DFT results

natrotantite (Na2Ta4O11) was studied in revPBE, where its cell length a equals 6.305 Å and its unit-cell edge length c equals 37.131 Å. In experiments on it, a = 6.208, c = 36.659 Å (hexagonal).
wurtzite ZnS (P63mc) was studied in OFR2, where its formation energy per atom equals -0.87 eV per atom. Experiment gives ZnS (phase not stated) a formation enthalpy of -48.5 kcal/mol (298 K).
olivine-type Tm2ZnS4 was studied in r2SCAN+D3 (remark: 4f levels left out), where its calculated smallest direct band-gap energy Eg,dir equals 2.75 eV. As measured, it has a band gap of 3.6 eV (olivine type).
Within HSEsol, YAlO3 perovskite (remark: of the electrons alone, at long wavelengths) is found to have a refractive index of 1.93 and a birefringence of 0.0264. As measured, it has a refractive index of 1.97 (mean index) and a size of the birefringence of 0.017 (single crystal, at 589 nm).
Within r2SCAN with independent particles and r2SCAN's gap, nantokite (CuCl) (at the r2SCAN geometry) is found to have an ion-clamped dielectric constant of 4.71. In the lab, it shows an electronic permittivity of 3.57 (zincblende).
Within RPBE, B2 ScCu is found to have a mean atomic volume of 17.9 Å^3/atom. In the lab, ScCu (Pm-3m) shows a volume of 17.26 Å³/atom (diffraction).
cubic EuF2 was studied in rev-vdW-DF2, where its net spin moment equals 2.33 μ_B/atom.
Bi2 Ca1 Mg2 (P-3m1) was studied in MS2, where its mean atomic volume equals 29.8 Å^3/atom. When it is measured, the volume is 29.57 Å³/atom (173 K, diffraction).